Simulation summary

Calculations on V(PO4)F (P-1) with r2SCAN+U yield a bulk modulus of 69 GPa. With r2SCAN+rVV10, we obtain for Ba3SbP (Cmmm) a bulk modulus of 29 GPa. With r²SCAN, we obtain for HfRhPd2 (P4/mmm) a bulk modulus of 209 GPa. With r²SCAN, we obtain for cubic NiP2 (Pa-3) a bulk modulus of 157 GPa. With r²SCAN, we obtain for SrHfRh2 (P4/mmm) a bulk modulus of 104 GPa. Calculations on Cs2Sr2(CO3)3 (I213) with r²SCAN yield a bulk modulus of 43 GPa. Calculations on Nb5Mo4Fe (P4/mmm) with r²SCAN yield a bulk modulus of 210 GPa. Calculations on ScMgMo (P4/nmm) with r²SCAN yield a bulk modulus of 74 GPa. With r²SCAN, we obtain for tetragonal Mn3Ge a bulk modulus of 122 GPa. Experiment gives Mn3Ge (hexagonal kagome, antiferromagnetic, P63/mmc) a bulk modulus of 65.9 GPa (single crystal, 300 K, resonant ultrasound spectroscopy). With r²SCAN, we obtain for ScGaAl2 (P4/mmm) a bulk modulus of 92 GPa. With r²SCAN, we obtain for Y4AlGe4 (C2/m) a bulk modulus of 83 GPa. Calculations on SrY4S5 (C2/m) with r²SCAN yield a bulk modulus of 85 GPa. With r2SCAN+rVV10, we obtain for CuV2F12 (P-1) a bulk modulus of 26 GPa. With r²SCAN, we obtain for PtSbSe (Pmn21) a bulk modulus of 107 GPa. With r2SCAN+rVV10, we obtain for YSnTe3 (C2/m) a bulk modulus of 37 GPa. With r²SCAN, we obtain for La4NiPt (P21/m) a bulk modulus of 39 GPa. Calculations on HfZrZn2Ga2 (P-3m1) with r²SCAN yield a bulk modulus of 125 GPa. Calculations on Mg3Pd2Ga9 (Immm) with r²SCAN yield a bulk modulus of 83 GPa. Calculations on Y4AuPSe2 (P2/m) with r²SCAN yield a bulk modulus of 78 GPa. Calculations on Ba2CuPoO6 (Fm-3m) with r²SCAN yield a bulk modulus of 129 GPa. Calculations on ordered Ta0.5Nb0.5Au (Cmm2) with r²SCAN yield a bulk modulus of 178 GPa. With r²SCAN, we obtain for ZrRhIrPt (Pmmm) a bulk modulus of 256 GPa. Calculations on Mg6SiO8 (Fm-3m) with r²SCAN yield a bulk modulus of 159 GPa. With r²SCAN, we obtain for SrPtSi3 (I4mm) a bulk modulus of 106 GPa. Calculations on SrLaN4 (C2) with r²SCAN yield a bulk modulus of 86 GPa. Calculations on La4AgZn3 (P4/mmm) with r²SCAN yield a bulk modulus of 50 GPa. Calculations on Cr(NH3)2HP2O7·3H2O (P-1) with r2SCAN+U+rVV10 yield a bulk modulus of 25 GPa. With r²SCAN, we obtain for NiPt4Cu (P4/mmm) a bulk modulus of 241 GPa. With r2SCAN+rVV10, we obtain for r-BN (R3m) a bulk modulus of 146 GPa. Experimentally, it has a bulk modulus of 33.4 GPa (rhombohedral, energy-dispersive XRD). Calculations on V8Al4C3N (P-3m1) with r²SCAN yield a bulk modulus of 188 GPa. With r2SCAN+rVV10, we obtain for La4As2N2Se (C2/m) a bulk modulus of 46 GPa. With r²SCAN, we obtain for MgTiWO6 (P-31c) a bulk modulus of 141 GPa.